Simulation summary

Q: What does r²SCAN give for ordered Mg0.5Hg0.5O (R-3m)?
A: The calculated band gap is 2.40 eV.

Q: What does r²SCAN give for Ba3 In2 O5 Te1 (P4/mmm)?
A: The calculated band gap is 0.25 eV.

Q: What does r2SCAN+U give for PtCrSbO6 (P42nm)?
A: The calculated band gap is 1.54 eV.

Task: estimate the r²SCAN result for double perovskite Ba2YBiO6.
Answer: calculated band gap 2.81 eV

Task: estimate the r²SCAN result for B1 O9 Tb3 W1 (P6_3) (remark: 4f levels left out).
Answer: calculated band gap 3.81 eV

Task: estimate the r2SCAN+rVV10 result for Ce1 S6 Sb2 Tl2 (C2/m).
Answer: calculated band gap 0.69 eV

Q: What does r2SCAN+U give for Cr3 O14 P4 (P-1)?
A: The calculated band gap is 1.17 eV.

Q: What does r²SCAN give for O9 Sc4 Sr3 (R3)?
A: The calculated band gap is 4.09 eV.

Task: estimate the r2SCAN+rVV10 result for RbAuBr3 (C2/m).
Answer: calculated band gap 0.43 eV

Task: estimate the r2SCAN+rVV10 result for Lu1 Rb1 Se2 (R-3m).
Answer: calculated band gap 2.26 eV

Task: estimate the r²SCAN result for Ce1 P1 Pd1 (P6_3/mmc).
Answer: calculated band gap 0.00 eV

Task: estimate the r²SCAN result for Ca3 La4 O9 (R3).
Answer: calculated band gap 3.85 eV

Task: estimate the r2SCAN+rVV10 result for As1 La1 Te1 (Pnma).
Answer: calculated band gap 0.22 eV

Task: estimate the r2SCAN+rVV10 result for Ba2 S5 Zn1 Zr1 (Cmc2_1).
Answer: calculated band gap 1.22 eV

Task: estimate the r²SCAN result for H2 O6 S1 Th1 (Pnma).
Answer: calculated band gap 5.82 eV

Task: estimate the r²SCAN result for trinickel disulphide (Ni3S2) (Cmcm).
Answer: calculated band gap 0.00 eV
As measured, Ni3S2 (R32) has a band gap of 0 eV (a metal, no gap).